According to TM, Y2HfInN in P4/mmm, #123 has a formation energy of -1.0 eV/atom.
At the r2SCAN+SOC level, TiTa2Nb3 in P4/mmm (on the lattice of TiTa2Mo3) shows a theoretical band gap of 0.0 eV.
According to r2SCAN meta-GGA, T′-La2CuO4 in I4/mmm (-0.75% biaxial strain in the (100) plane) has a lattice constant c of 12.53 Å, a density of 6.750 g/cm³, a mean distance to the nearest neighbour of 2.204 Å, a shortest distance from La to its first shell of neighbours of 2.364 Å, a longest distance from La to its first shell of neighbours of 2.371 Å and a strain normal to the (100) plane of 0.690 %. Experiment gives unstrained La2CuO4 (Cmce) a density of 7.03 g/cm³ (single crystal, annealed in N2). Experiment gives unstrained La2CuO4 (K2NiF4 type, I4/mmm) a = 3.79, c = 13.19 Å (oxygen excess delta, non-superconducting).
According to GGA-PBEsol, Mg3V2O8 in Cmce, #64 (+0.5% biaxial strain in the (100) plane) has a theoretical smallest direct gap of 3.356 eV. As measured, unstrained Mg3V2O8 (Cmce) has an optical gap of 3.85 eV (fundamental absorption boundary, optical absorption).
At the PET-MAD-S 1.6+D3(BJ) (machine-learned potential) level, Rb2Na2TiSe4 in C222, #21 shows a highest zone-centre vibration of the computed cell of 346.7 cm⁻¹.
According to GGA-PBEsol, CuBS2 in I-42d, #122 has a shear modulus (Hill average) of 67.34 GPa, a Young's modulus (Hill average) of 171.8 GPa, an elastic constant C11 of 191.1 GPa, an elastic constant C12 of 98.71 GPa and an elastic constant C13 of 97.31 GPa.
At the PBEsol+DMFT level, NbRu2In in I4/mmm, #139 shows a largest lasting moment of a d shell in the paramagnet of 0.000 μB and a largest instantaneous moment of a d shell of 1.651 μB.
According to GGA-PBEsol, fct FePt has a volume of 13 Å³/atom. Experimentally, it has a volume of 13.70 Å³/atom (diffraction).